Simulation summary

hexagonal Ni4MgGe (#187) by PET-OMat-S (machine-learned potential) => volume 12 Å³/atom
β-iron monoboride by PBEsol => volume 8 Å³/atom; vs measured: volume 8.23 Å³/atom (300 K, diffraction)
ScMnSi (P-62m), spins alternating (0001) planes by PBE => volume 16 Å³/atom
rhombohedral ScNaF4 (#166) by PBEsol => volume 12 Å³/atom; vs measured: ScNaF4 (P31): volume 12.50 Å³/atom (293 K, diffraction)
Cu2CdSnO4 (P-3m1), at 1 GPa by PBE+D3(BJ) => volume 13 Å³/atom
tetragonal CaSc2Sn2 (#99) by PET-MAD-S 1.6 (machine-learned potential) => volume 36 Å³/atom
tetragonal Sr5Cd4Al (#123) by PBEsol => volume 31 Å³/atom
monoclinic Ga2NAs (#8), +0.5% biaxial strain in the (001) plane by MACE-MPA-0 (machine-learned potential) => volume 17 Å³/atom
rutile tungsten dioxide (#136), +3% biaxial strain in the (001) plane by LDA => volume 11 Å³/atom; vs measured: unstrained WO2 (P21/c): volume 11.09 Å³/atom (diffraction)
trigonal PbSi7C8 (#156) by PET-OMat-S (machine-learned potential) => volume 11 Å³/atom
hexagonal MgFBr (#194), +2.4% uniaxial strain along [1-100] by PBEsol => volume 23 Å³/atom
HgZnF4 (I41/amd) by PBE => volume 13 Å³/atom
SmMnB3Si (Pbam) by PBE => volume 12 Å³/atom
fluorite-type cobalt disilicide, at 2 GPa by PBEsol => volume 12 Å³/atom; vs measured: CoSi2 (Fm-3m) at ambient pressure: volume 12.87 Å³/atom (diffraction)
tetragonal RuNiCu3 (#107), -2.4% biaxial strain in the (110) plane by PET-OMat-S (machine-learned potential) => volume 12 Å³/atom
orthorhombic Ta5NbN6 (#44), +0.8% biaxial strain in the (001) plane by PET-OMat-S (machine-learned potential) => volume 12 Å³/atom
L12 Pt3Zn (Pm-3m) by PW91 => volume 15 Å³/atom; vs measured: volume 14.75 Å³/atom (diffraction)
tetragonal HZO (HfZrO4) (#88), +1.5% uniaxial strain along [001] by PBE => volume 12 Å³/atom
In5GaP2Sb4 (Cm), -2% biaxial strain in the (001) plane by PET-MAD-S 1.6+D3(BJ) (machine-learned potential) => volume 29 Å³/atom
La2C3 (I-43d) by PBE => volume 17 Å³/atom; vs measured: volume 17.14 Å³/atom (diffraction)
monoclinic TiMoS4 (#10) by LDA => volume 17 Å³/atom
In2SeS (Cm) by PET-OMat-S+D3(BJ) (machine-learned potential) => volume 28 Å³/atom
monoclinic HfTi2N3 (#12), Immm order by PET-OMat-S (machine-learned potential) => volume 10 Å³/atom
Hf3Ti2N5 (C2/m), -0.75% biaxial strain in the (100) plane by PBE => volume 11 Å³/atom
rhombohedral PtRhCu2 (#160) by optB88-vdW => volume 14 Å³/atom
tetragonal Zr3HfO8 (#123), at 3 GPa by r²SCAN+SOC => volume 11 Å³/atom
tetragonal Na2CaZnF6 (#123) by PET-MAD-S 1.6 (machine-learned potential) => volume 15 Å³/atom
rhombohedral CaMgOS (#160), at 5 GPa by PBEsol => volume 15 Å³/atom
orthorhombic V3CB2 (#38) by optB88-vdW => volume 10 Å³/atom
monoclinic LuScTa2O8 (#3), -2% uniaxial strain along [001] by MACE-MPA-0+D3(BJ) (machine-learned potential) => volume 12 Å³/atom
trigonal platinum ditelluride (PtTe2) (#164) by PBEsol => volume 24 Å³/atom; vs measured: volume 24.43 Å³/atom (diffraction)
rock-salt titanium nitride (#225) by PW91 => volume 10 Å³/atom; vs measured: volume 9.49 Å³/atom (diffraction)